DFT-PBEsol run on MgRuIrGe [F4̄3m] finished: mean atomic volume = 13.8 Å³/atom
hybrid DFT (HSE06) run on Y4N3 [R-3m], (11-20) surface, 6.9 Å film finished: electronic DOS in a window of about ±0.2 eV centered on the Fermi energy = 0.615 states/eV per atom
PBEsol+SOC run on Co₂TlSe₂ [I4/mmm] finished: electronic DOS in a window of about ±0.2 eV centered on the Fermi energy = 0.786 states/eV per atom, largest local magnetic moment (spin contribution) = 0.697 μ_B, largest orbital moment magnitude on any atom = 0.028 μ_B; vs experiment: ordered moment = 0.46 μB (for Co, incommensurate helical structure, moments in ab-plane, neutron diffraction)
r2SCAN+rVV10 run on Ge₃Sb₂Se₂Te₄ [Cm], neutral germanium vacancy (site 1 of 3), 33 atoms per supercell finished: mean outward NN displacement Δr around the defect = -0.027 Å, maximum atomic displacement in the host lattice = 0.143 Å
DFT (r2SCAN) run on RhCo₃N [Pm3̄m], neutral nitrogen vacancy, 40 atoms per supercell finished: mean outward NN displacement Δr around the defect = -0.106 Å, maximum atomic displacement in the host lattice = 0.106 Å
DFT (r2SCAN) run on BaTiH4 [R-3m], (11-20) surface, 6.9 Å film finished: work function φ = 1.46 eV
DFT (r2SCAN) run on Ba₄SrMg₃Si₄ [Pm] (remark: doubtful: the gap is so narrow that the bands may be inverted) finished: electron effective mass = 0.40 m0
PET-OMAD-S (machine-learned potential) run on TaNb₃Ru₄ [P4/mmm], (110) surface, 8.6 Å thick layer finished: surface energy σ = 2.33 J m-2
rVV10 run on ZrTe₃ [P2₁/m], nanosheet, thickness of 3 layers (remark: doubtful) finished: work function φ = 5.08 eV
MACE-MPA-0 (machine-learned potential) run on Ti₆C₂O [P4₂/mnm], (001) surface, 18.3 Å thick layer finished: surface energy σ = 2.83 J m-2
DFT (r2SCAN) run on BaSi₂ [P6/mmm] finished: a-axis lattice constant = 4.133 Å, lattice constant c = 5.108 Å; vs experiment: a = 4.39, c = 4.83 Å (diffraction)
HSE12s run on ScRhSi₃ [Cmmm], (100) surface, 3.9 Å thick layer finished: work function φ = 4.62 eV